First-principles data

ordered Hg0.6Zn0.4Te in I-4m2
functional: PBE0
calculated minimum vertical band gap: 1.222 eV

SbSO in I4/mmm, +2% uniaxial strain parallel to [110]
functional: HISS
remark: doubtful
calculated Eg: 0.56 eV

NbW3Al4 in Pm
functional: GGA-PBEsol
bulk modulus B0: 185 GPa

NaLaBi2O6 in R3
functional: GGA-PBEsol
remark: doubtful
⟨ε∞⟩: 8.290
orientationally averaged refractive index in the long-wavelength limit: 2.879

ceria (CeO2) in Fm-3m, ε_biax = +0.5% in the (111) plane
functional: optPBE-vdW
calculated Eg: 1.78 eV
experiment: unstrained CeO2 (cubic, Fm-3m): band gap 3.2 eV

Pb4ZnS5 in R-3m
functional: DFT-LDA
remark: doubtful: it includes the strain energy of another functional's geometry
formation enthalpy: -0.57 eV/atom

ordered ZnS0.5Te0.5 in P3m1, -1.5% uniaxial strain parallel to [0001]
functional: N12
strain-induced change in total energy: 2.003 meV per atom
axial stress under uniaxial loading (tensile positive): -1.599 GPa

Ru3RhSn8 in P422, ε_biax = +2% in the (100) plane
functional: AM05
density of electronic states g(E) within roughly 0.4 eV on either side of the Fermi level: 0.579 states/eV per atom

spinel CdIn2O4
functional: PBE0
average volume per atom: 13.8 Å³/atom
experiment: volume 13.75 Å³/atom (diffraction)

PtPdAgGa in P4mm
functional: MS-PBEl
density of electronic states g(E) within roughly 0.2 eV on either side of the Fermi level: 0.258 states/eV per atom
average Fermi velocity: 9.424 10⁵ m/s

Mg2GeO4 in I-42m
functional: GGA-PBEsol
bulk modulus B0: 81 GPa
experiment: Mg2GeO4 (Pnma): bulk modulus 124.6 GPa (powder, synchrotron XRD in a diamond-anvil cell)

FrLiHgS2 in I-4m2
functional: MS-B86bl
effective mass of electrons: 0.21 m₀